DFT results

Task: estimate the r2SCAN meta-GGA result for a neutral Pt vacancy defect (Vac_Pt) in Ni1 Pt1 Si2 Ti2 (Pmn2_1) (24 atoms/cell).
Answer: DOS within ~0.4 eV of E_F 0.529 states/eV per atom

Q: What does PET-OMAD-S (machine-learned potential) give for ordered Cd0.5Zn0.5Te0.75Se0.25 (R3m)?
A: The C44 is 15.08 GPa, the maximum zone-centre phonon frequency ω_max of the modelled cell is 215.4 cm^-1, the polycrystalline Poisson's ratio ν (Hill average) is 0.333, the longitudinal sound speed in the polycrystalline material is 3.486 km s⁻¹, the polycrystalline transverse sound velocity is 1.745 km s⁻¹ and the Debye temperature (elastic) is 188.6 K.

Task: estimate the HSE06@PBE result for the (100) facet of As2 Ba1 Ca2 (Cmc2_1) (4.6-Å-thick slab).
Answer: E_vac − E_VBM 3.45 eV

Q: What does rSCAN give for Ta-site Bi (Bi_Ta) in Mo1 S3 Se1 Ta1 (P3m1) (substitution level 1/4)?
A: The DOS within ~0.4 eV of E_F is 0.176 states/eV per atom.

Task: estimate the r2SCAN meta-GGA result for the (110) facet of Ag1 Al1 Rh1 Ru1 (F-43m) (8.7-Å-thick slab) (remark: doubtful: it includes the strain energy of another functional's geometry).
Answer: γ_surf 1.74 J m-2

Q: What does DFT (PBEsol) give for In1 O8 V2 Y1 (I-4)?
A: The average ε_∞ is 5.525 and the directionally averaged long-wavelength refractive index is 2.350.

Q: What does DFT (PBE) give for Ag4 Bi2 Ca1 (R-3m)?
A: The lowest zone-center optical phonon frequency (negative if imaginary) is 34.43 cm^-1.

Q: What does DFT (PBEsol) give for a neutral P-on-Al antisite (P_Al) (next to 4 As) in Al3 As2 B1 P2 (P3m1) (32 atoms/cell)?
A: The computed E_LUMO − E_HOMO is 0.000 eV.

Task: estimate the DFT (PBEsol) result for the (10-10) facet of Al2 Ru1 (P-3m1) (14.8-Å-thick slab) (remark: doubtful).
Answer: DOS within ~0.2 eV of E_F 0.584 states/eV per atom

Q: What does DFT-LDA give for a two-dimensional (2D) nanosheet of ordered W0.5Mo0.5STe (Cm) (2 ML)?
A: The E_vac − E_VBM is 5.06 eV.

Task: estimate the LAK result for a neutral Y vacancy defect (Vac_Y) in H1 Se1 Y1 (P-6m2) (24 atoms/cell) (remark: doubtful: the moment doesn't fit the electron count, so bands are partly filled on this k-mesh).
Answer: net μ_spin per cell 2.631 Bohr magnetons and maximum atom-resolved spin moment 0.160 Bohr magnetons

Q: What does DFT (PBE) give for the (010) facet of orthorhombic MgSiN2 (Pna2_1) (6.5-Å-thick slab)?
A: The electron affinity is 2.76 eV.

Q: What does DFT (PBEsol) give for Al-site Cd (Cd_Al) (next to 6 Al and 6 Mg) in Al2 Mg1 (Cmcm) (substitution level 1/24)?
A: The DOS within ~0.4 eV of E_F is 0.410 states/eV per atom.

Q: What does DFT (PBE) give for ordered Ta0.8Nb0.2C (R-3m)?
A: The DOS within ~0.4 eV of E_F is 0.322 states/eV per atom.

Task: estimate the PBE+D3 result for the (11-20) facet of As1 In3 P2 (P3m1) (6.3-Å-thick slab).
Answer: E_vac − E_VBM 5.07 eV

Task: estimate the DFT (PBE) result for the (111) facet of Ni1 Ti2 (Fm-3m) (6.7-Å-thick slab).
Answer: DOS within ~0.2 eV of E_F 1.942 states/eV per atom

Q: What does DFT (PBE) give for the (11-20) facet of Ge2 Se1 Sn1 Te2 (P3m1) (4.2-Å-thick slab)?
A: The electron affinity is 3.94 eV.

Task: estimate the rev-vdW-DF2 result for the (100) facet of Ag2 Mo3 (C2/m) (20.4-Å-thick slab).
Answer: DOS within ~0.2 eV of E_F 0.699 states/eV per atom

Task: estimate the r2SCAN+D3(BJ) result for a two-dimensional (2D) nanosheet of bismuthinite (Bi2S3) (Pnma) (2 ML).
Answer: electron affinity 4.08 eV

Task: estimate the r2SCAN meta-GGA result for the (100) facet of löllingite-type RuAs2 (13.7-Å-thick slab).
Answer: computed band gap 0.00 eV
Experiment gives bulk RuAs2 (Pnnm) a band gap of 0.69 eV (powder, temperature-dependent resistivity).

Task: estimate the PET-MAD-S 1.6 (machine-learned potential) result for Ti-site Sb (Sb_Ti) in Pt1 Se4 Ti1 (P-3m1) (substitution level 1/4) (remark: doubtful: it includes the strain energy of another functional's geometry).
Answer: substitutional energy 3.33 eV

Task: estimate the DFT (PBE) result for the (11-20) facet of ordered Ga0.4Al0.6P0.8As0.2 (R3m) (7.9-Å-thick slab).
Answer: E_vac − E_VBM 5.48 eV

Q: What does WC give for the (11-20) facet of Ge3 Si2 Sn1 (P3m1) (6.1 Å slab, dangling bonds saturated with H)?
A: The E_vac − E_VBM is 4.66 eV.

Q: What does HSE06+D3(BJ) give for the (110) facet of chalcopyrite CdSnAs2 (8.7-Å-thick slab)?
A: The computed direct band gap is 1.361 eV.
In the lab, bulk CdSnAs2 (chalcopyrite, I-42d) shows a band gap of 0.26 eV (298 K).

Q: What does B3LYP give for As substituting for Se in Zn2SSe (P3m1) (under +3% of biaxial strain in the (0001) plane, 16.7% As) (remark: doubtful)?
A: The net μ_spin per cell is 0.000 Bohr magnetons and the maximum atom-resolved spin moment is 0.000 Bohr magnetons.

Task: estimate the HSE06@PBE result for Al3 As1 P1 Sb1 (Cm).
Answer: computed band gap 1.34 eV

Task: estimate the DFT (PBE) result for 15R-ZnS.
Answer: formation energy -0.80 eV per atom
When ZnS (phase not stated) is measured, the formation enthalpy is -206 kJ/mol (298 K).

Q: What does r2SCAN0 give for the (001) facet of Co1 P2 (P2_1/c) (10.2-Å-thick slab)?
A: The computed band gap is 0.00 eV.
In the lab, bulk Co1 P2 (P21/c) shows a band gap of 0.34 eV (powder, temperature dependence of resistivity).

Task: estimate the DFT (PBE) result for the (11-20) facet of C2 Ga1 Nb1 (P-3m1) (5.3-Å-thick slab).
Answer: DOS within ~0.2 eV of E_F 0.247 states/eV per atom

Task: estimate the SevenNet-0 (machine-learned potential) result for the (10-10) facet of Ni1 Ru1 (R-3m) (4.5-Å-thick slab).
Answer: γ_surf 2.12 J m-2

Q: What does DFT-LDA give for Al-site Si (Si_Al) in CuAu-ordered Al0.5Ga0.5N (P-4m2) (substitution level 1/8)?
A: The computed max. energy gap near E_F is 2.869 eV and the computed E_LUMO − E_HOMO is 0.000 eV.

Task: estimate the DFT (PBEsol) result for Ti substituting for Ta in TaCd3 (P4/mmm) (under +0.5% of biaxial strain in the (001) plane, 1 in 8).
Answer: substitutional energy -1.09 eV